{"formula": "rock-salt InN", "sg": "Fm-3m", "xc": "r2SCAN", "volume [Å³/atom]": 12.6, "measured": "InN (P63mc): volume 15.39 Å³/atom (diffraction)"}
{"formula": "BaMnS3", "sg": "P63/mmc", "xc": "PET-OMat-S (machine-learned potential)", "lowest optical phonon at the zone centre (negative if imaginary) [cm⁻¹]": 44.40}
{"formula": "Al2AsSb", "sg": "No. 156", "case": "-1% biaxial strain parallel to (0001)", "xc": "r2SCAN", "strain normal to the (0001) plane [%]": 0.435}
{"formula": "MoReSe4", "sg": "P-6m2", "xc": "MS2", "density of states within about 0.2 eV of the Fermi level [states/eV per atom]": 0.545}
{"formula": "MoWTaN3", "sg": "No. 156", "case": "+1% biaxial strain parallel to (0001)", "xc": "PBE", "strain normal to the (0001) plane [%]": -0.668}
{"formula": "TiLi2TeO6", "sg": "No. 146", "case": "cell parameters taken from Li2ZrTeO6", "xc": "r2SCAN", "electron effective mass [m_e]": 0.90}
{"formula": "4H-metallic silver", "sg": "No. 194", "case": "P63/mmc starting geometry", "xc": "r2SCAN", "bulk modulus [GPa]": 104, "measured": "Ag (phase not stated): bulk modulus 103.6 GPa (293 K, cubic, from single-crystal elastic constants)"}
{"formula": "AlInCu2O4", "sg": "No. 44", "xc": "PBE", "electron effective mass [m_e]": 0.52}